DFT results

Zr(SO4)2 in Pnma
functional: r2SCAN+rVV10
energy separation to the next conduction band at the CBM: 0.00 eV
minimum splitting between the top two valence bands near the VBM: 0.00 eV
hole effective mass in the lightest direction: 3.52 m0
maximum eigenvalue of the hole effective-mass tensor: 15.93 m0
splitting between the spin-up and spin-down valence band maxima: 0.00 eV
splitting between the top two valence bands at the VBM: 0.06 eV

dimolybdenum carbide in P-31m, #162
functional: r2SCAN+rVV10
modulus of rigidity: 157 GPa
modulus of elasticity: 405 GPa
observed: Mo2C (Pbcn): shear modulus = 139 GPa (ultrasonic pulse-echo); Mo2C (β, hcp, P63/mmc): Young's modulus = 533 GPa

ZnNiSi2O6 in C2/c, #15
functional: r2SCAN+U
remark: without scattering by spins
r2SCAN+U phonon thermal conductivity in the a direction at 300 K from Boltzmann transport theory: 5.50 W/m-K
lattice contribution to the thermal conductivity along b at 300 K (Peierls–Boltzmann equation, r2SCAN with a Hubbard U correction): 5.54 W/m-K
phonon thermal conductivity in the c direction at 300 K from the BTE with r2SCAN+U force constants: 10.03 W/m-K
lattice thermal conductivity along the most conductive direction at 300 K (BTE, r2SCAN+U): 10.79 W/m-K
average κ_L at 300 K without isotope scattering (r2SCAN+U, phonon BTE): 7.35 W/m-K

CuGa3P2Se2 in P-4m2, #115
functional: an independent-particle absorption spectrum (r2SCAN, shifted to HSE06's gap)
computed absorption onset relative to the band gap: 0.09 eV
birefringence Δn at 589 nm: 0.150
RI at 589 nm: 3.25

Mo2TeSe3 in P3m1
functional: vdW-DF-cx
volumetric mass density: 7.28 g/cm3
decomposition energy (negative if stable): 19 meV/atom

Ca2Pt2In in C2/c, #15
functional: r2SCAN
volumetric mass density: 8.59 g/cm3
decomposition energy (negative if stable): -33 meV/atom
energy of cohesion: 4.57 eV atom⁻¹
electronic density of states at the Fermi level N(E_F): 0.32 per eV per atom

Li2HgGeO4 in I-42m, #121
functional: r2SCAN
incompressibility: 80 GPa

lanthanum diarsenide in P2_1/c, #14
functional: r2SCAN+rVV10
lattice thermal conductivity along the a axis at 300 K from the Boltzmann transport equation with r2SCAN: 5.03 W/m-K
κ_ph(300 K) parallel to b from the Peierls–Boltzmann equation at the r²SCAN level: 3.93 W/m-K
lattice thermal conductivity κ_L in the c direction at 300 K from the phonon BTE with the r2SCAN functional: 4.67 W/m-K
MFP below which phonons contribute 50% of κ_lat at 300 K (r²SCAN, BTE): 37.6 nm
isotope-pure κ_ph at T = 300 K, averaged over directions (BTE, r2SCAN): 4.58 W/m-K
4-phonon to total scattering rate ratio for heat-carrying modes (phonon BTE, r2SCAN, 300 K): 4.2 %

Tb4CoAg in F-43m, #216
functional: r2SCAN, from the optical spectrum
Drude plasma frequency: 1.22 eV

3R-niobium disulphide, wavelength: 633, thickness: 10
functional: r2SCAN
a* value: 1
b* color value (+ yellow, − blue): -12
chroma in the L*a*b* color space: 12
solar absorptance of a flat surface: 69 %
visible light transmittance of a film 10 nm thick: 68 %
energy width of the hyperbolic regime: 0.40 eV

IrTe6Br3 in R-3c, #167
functional: HSE06+D3
computed band gap E_g: 1.7 eV

monazite-type BiPO4 in P21/c
functional: r2SCAN
lattice thermal conductivity along the a axis at 300 K from the Boltzmann transport equation with r2SCAN: 1.74 W/m-K
κ_ph(300 K) parallel to b from the Peierls–Boltzmann equation at the r²SCAN level: 1.38 W/m-K
lattice thermal conductivity κ_L in the c direction at 300 K from the phonon BTE with the r2SCAN functional: 1.60 W/m-K
MFP below which phonons contribute 50% of κ_lat at 300 K (r²SCAN, BTE): 2.8 nm
isotope-pure κ_ph at T = 300 K, averaged over directions (BTE, r2SCAN): 1.47 W/m-K
4-phonon to total scattering rate ratio for heat-carrying modes (phonon BTE, r2SCAN, 300 K): 15.4 %

Bi2Si3O9 in P6_3/m, #176
functional: HSE06+D3
magnetic moment per atom: 0.0 μ_B/atom

La4SnBi2 in I-42d, #122
functional: PBEsol
incompressibility: 54 GPa

La3RhSe2 in C2/m, #12
functional: r2SCAN
magnetic moment per atom: 0.0 μ_B/atom

NaRu2O4 in Pnma, #62
functional: Meep, on r2SCAN
photomask dense-line image contrast: 99.8 %
two-pitch best-focus delta of the mask: 11.5 nm

RaPb3O4 in P-62c, #190
functional: HSE06
formation enthalpy: -1.4 eV atom⁻¹

Sr3Ni2O5 in Immm, #71
functional: r2SCAN+DMFT at 600 K with no U on the anions
∫σ_DMFT(ω)dω/∫σ_band(ω)dω for ħω below 0.5 eV: 49 %
visible light transmittance of a 10 nm metal film (DMFT): 78 %
solar absorptance α_s of a planar surface (DMFT): 80.1 %
α(5000 nm) from DMFT: 6.9 per μm
DMFT reflectance at 5000 nm: 41 %
PM-phase bandgap E_g in the DMFT calculation of optical spectra: 0.0 eV

Ru2Si in Pnma, #62
functional: r2SCAN
average volume per atom: 13 Å^3/atom

Bi2Sn3Te6 in R-3m, #166
functional: r2SCAN+rVV10
formation enthalpy: -0.3 eV atom⁻¹

Ni4Si in I4/m, (110) surface, no spin
functional: r2SCAN
surface energy σ: 2.5 J/m^2

lanthanum sesquisulfide in P2_1/m, #11
functional: Boltzmann equation in r2SCAN
coherence fraction κ_C/(κ_P + κ_C) at 300 K from r2SCAN BTE calculations: 9.91 %
max-to-min anisotropy ratio of the phonon thermal conductivity at 300 K from r²SCAN BTE calculations: 1.81
lowest directional κ_L at 300 K (r2SCAN): 1.63 W/m-K
mean phonon Γ/ω at 300 K (r2SCAN BTE): 2.22 %
directionally averaged lattice thermal conductivity κ_L at 300 K from the r2SCAN phonon BTE: 2.25 W/m-K
observed: La2S3 (γ, Th3P4-defect structure, I-43d): thermal conductivity = 2.3 W/(m K)

Th3OsTe2 in C2/m, #12, (001) facet
functional: r2SCAN
work function φ: 4.4 eV

Cd3I2 in C2/m, #12
functional: r2SCAN+D4
magnetic moment per atom: 0.0 μ_B/atom